Computed values

DFT (r2SCAN) gives triclinic AlGaMgSeS₂Te in P1 (-1.6% biaxial strain in the (001) plane) a lowest optical phonon at the zone centre (negative if imaginary) of 74.36 cm⁻¹, a mean electronic relative permittivity of 5.411 and a long-wavelength refractive index (mean over directions) of 2.326. MACE-MPA-0 (machine-learned potential) predicts that trigonal Sc₂AgGa₃ intermetallic in P3m1 (remark: without LO-TO splitting) has a highest zone-center phonon of 234 cm⁻¹. DFT (r2SCAN) predicts that Cd5ZnSeS3Te2 in Cm (-2% biaxial strain in the (010) plane) has a volume of 27.5 Å³ per atom. hybrid DFT (HSE06) gives orthorhombic barium oxide (BaO₃) in Aea2 a transverse speed of sound in a polycrystal of 1.863 km/s and an elastic Debye temperature of 242.8 K. GFN1-xTB (tight binding) predicts that tetragonal SiGe in P4₃22 has a volume of 23.1 Å³ per atom. DFT (r2SCAN) predicts that BeMn2O3 in Imm2 (remark: not the ground state) has a magnetic moment of 1.67 μB per atom. DFT (r2SCAN) predicts that Nb2Pd3 in Immm has a lowest optical phonon at the zone centre (negative if imaginary) of 87.69 cm⁻¹. DFT-PBEsol gives orthorhombic Zn₆Cu₂Ag₂LuLa in Imm2 (-0.8% biaxial strain in the (010) plane) a lowest optical phonon at the zone centre (negative if imaginary) of 55.15 cm⁻¹. DFT (r2SCAN) predicts that cubic V₃W₅ intermetallic in Im-3m (on the lattice of Nb3W5) has a phonon-limited resistivity at 300 K of 8.7 μΩ cm. PBEsol+SOC predicts that tetragonal MnOsAl intermetallic in P4/nmm (+2% uniaxial strain along [100]) has a density of states within about 0.2 eV of the Fermi level of 0.896 states/eV per atom. TM predicts that orthorhombic Mg₄STe₃ in Amm2 has a volume of 30.1 Å³ per atom. MGGAC gives orthorhombic indium gallium aluminum nitride (InGa₂Al₂N₅) in Imm2 an electron effective mass of 0.23 electron masses. rVV10 gives monoclinic GeSO in Cm a formation energy of -0.83 eV per atom. DFT-PBEsol predicts that tetragonal PtCu₄ intermetallic in I4/m has an elastic constant C33 of 232.7 GPa, an elastic constant C44 of 83.98 GPa, a Poisson's ratio (Hill average) of 0.366, a longitudinal speed of sound in a polycrystal of 4.649 km/s, a transverse speed of sound in a polycrystal of 2.135 km/s and an elastic Debye temperature of 311.5 K. PET-OMAD-S+D3(BJ) (machine-learned potential) predicts that YVO4 in I41/amd (at 6 GPa) has a volume of 12.4 Å³ per atom. Experiment gives YVO4 (I41/amd) at ambient pressure a volume of 13.28 Å³/atom (diffraction). optB88-vdW gives orthorhombic lanthanum hafnium zirconium germanide (La₂HfZrGe₂) in Immm a formation energy of -0.62 eV per atom.